First-principles data

Compound; Symmetry; System; measured; Functional; Remark; Result
wurtzite cadmium(II) sulfide; -; [0001] axis strained uniaxially by +2%; "unstrained CdS (P63mc): refractive index = 2.5 (visible spectrum); unstrained CdS (wurtzite, P63mc): electronic permittivity = 5.4"; r²SCAN+D3(BJ)-ATM; -; "lowest Γ-point phonon frequency excluding acoustic modes (imaginary reported as negative) 41.62 cm-1; mean electronic dielectric constant ε∞ 5.410; static refractive index n(0) averaged over directions 2.326"
RuTaBaAs2; I-4m2; -; -; SCAN; doubtful: it includes the strain energy of another functional's geometry; formation energy from the elements -0.74 eV per atom
Ra2SO; Imm2; -; -; DFT-HSE06; -; computed band-gap energy 2.82 eV
AlInTe3; Cmc21; -; -; rVV10; -; compression modulus 28 GPa
Pd2Au7; P-31m; -; -; PET-OMat-S (machine-learned potential); -; "isotropic shear modulus μ (Hill approximation) 20.95 GPa; E_Hill 59.92 GPa; second-order elastic constant C11 174.7 GPa; second-order elastic constant C12 126.5 GPa; second-order elastic constant C13 124.7 GPa; second-order elastic constant C33 187.0 GPa"
In4NAs2Bi; P3m1; -; -; DFT-r2SCAN; -; lowest Γ-point phonon frequency excluding acoustic modes (imaginary reported as negative) 20.18 cm-1
B2Al2NAs3; C2; -; -; DFT-PBEsol; -; formation energy from the elements -0.22 eV per atom
YBa2S3; P-3m1; -; -; DFT-r2SCAN; -; "mass per unit volume 4.532 g cm⁻³; average distance from each atom to its closest neighbor 2.977 angstrom; unit cell dimension a 4.232 angstrom; lattice parameter c 10.86 angstrom; average distance from the Ba site to its 6 nearest neighbors 3.150 angstrom"
AgTlSnClF5; P1; -; -; optB88-vdW; -; me* 0.95 m₀
KYS2; R-3m; -1% biaxial strain in the (11-20) plane; KYS2 (R-3m): band gap = 4.01 eV (doped, band edge in photoluminescence excitation); DFT-HSE06; -; computed band-gap energy 3.28 eV
WTiCN; Pmn21; -; -; PET-OMAD-S (machine-learned potential); -; compression modulus 293 GPa
PbSrSe2; P4/mmm; -; -; DFT-r2SCAN; without LO-TO splitting; maximum zone-center phonon frequency (no LO-TO splitting) 154 cm-1